Simulation summary

compound & space group & system & expt. & functional & result \\
\hline
PbGe4Se3Te2 & R3m & +2.4% biaxial strain in the (0001) plane, other dimensions held & - & SevenNet-0 (machine-learned potential) & energy relative to the unstrained cell 9.507 meV/atom; mean in-plane stress, positive in tension 2.199 GPa \\
ordered Hg$_{0.5}$Zn$_{0.5}$S & Cm, No. 8 & (010) biaxial strain, ε$_{∥}$ = +1.5%, ε$_{⊥}$ = 0 & - & PBEsol+D3(BJ) & theoretical band gap 0.58 eV \\
BN & F-43m & at 1.5 GPa & BN (F-43m) at ambient pressure: static permittivity 7.1 (300 K, infrared reflectivity) & DFT-r2SCAN & static dielectric constant 6.9 \\
TaTi$_{3}$Si$_{4}$ & Pmmm, No. 47 & uniaxially strained by +0.8% along [100] & - & DFT-PBEsol & lattice constant a 3.583 Å; lattice constant b 4.310 Å; lattice constant c 7.521 Å; density 6.246 g/cm³; mean distance to the nearest neighbour 2.589 Å; shortest distance from Ti to its first shell of neighbours 2.571 Å \\